First-principles data

Ga2Al3As4Sb (R3m); r2SCAN meta-GGA; calculated smallest direct gap 0.332 eV
Zn₂MgTe₃ (11-20) (P3m1), thickness t = 4.4 Å; GGA-PBEsol; calculated smallest direct gap 2.534 eV
SnSi2Ge3 (Imm2), (010) surface, 6.0 Å film, hydrogen-capped; DFT-LDA; calculated smallest direct gap 1.018 eV
ReSSe (P-1), free-standing 2D crystal, thickness of 2 layers; HSE06@PBE; calculated smallest direct gap 1.865 eV [measured: bulk ReSSe (alloy, P-1): optical gap = 1.39 eV (exciton peak in optical absorption)]
rhombohedral Al4C3 (R-3m), (11-20) surface, 6.7 Å film; HSE06+D3(BJ); calculated smallest direct gap 2.505 eV
rock-salt sodium chloride (110), thickness t = 7.9 Å; HSE06@PBE; calculated smallest direct gap 5.645 eV [measured: bulk NaCl (Fm-3m): band gap = 8.97 eV]
MgBe₂Pb₂S₅ (C2/m); GGA-PBE; calculated smallest direct gap 1.086 eV
GeSc2SeTe3 (Imm2), (010) surface, 8.6 Å film; HSEsol; calculated smallest direct gap 1.145 eV